CrFe₂Al (P4/mmm), Ti substituting for Cr, 1 in 8 by PBEsol → substitution energy -1.27 eV
Cd₃ZnS₄ (Pm), neutral Cd vacancy (site 2 of 6), 32-atom cell by r2SCAN+D4 (remark: doubtful: the moment doesn't fit the electron count, so bands are partly filled on this k-mesh) → net μ_spin per cell 1.553 Bohr magnetons, highest spin moment of any atom 0.267 Bohr magnetons
Mg3CdTa2Pd18 (I4mm) by r2SCAN → average DOS within approximately ±0.4 eV of the Fermi level 0.648 states/eV per atom, ΔH_mix relative to Mg₂TaPd₉ (P4/mmm) and Cd₂TaPd₉ (P4/mmm) 0.910 meV/atom
ZrSe₂ (R3̄m), freestanding sheet, 2 layers by r2SCAN+D3(BJ) → E_vac − E_CBM 5.23 eV; vs observed: ZrSe2 (P-3m1): electron affinity = 5.02 eV ((001) face, photoemission threshold minus known band gap)
TiPt₄Se₅Te₅ (P3m1), S substituting for Te (site 2 of 5), 1 in 15 by r2SCAN → average DOS within approximately ±0.4 eV of the Fermi level 0.365 states/eV per atom, spin polarization P close to the Fermi level 8.91 %, net μ_spin per cell 0.375 Bohr magnetons, highest spin moment of any atom 0.150 Bohr magnetons
Fe₄CoNiSn₆ (Immm) by r2SCAN (remark: doubtful) → average volume per atom 18.1 Å^3/atom
Hf₃TiN (Pm3̄m) by HSE06 → bulk modulus K 158 GPa
ScAgSe₂ (P2₁2₁2₁), (001) slab, 19.6 Å film by r2SCAN-L → E_vac − E_CBM 4.72 eV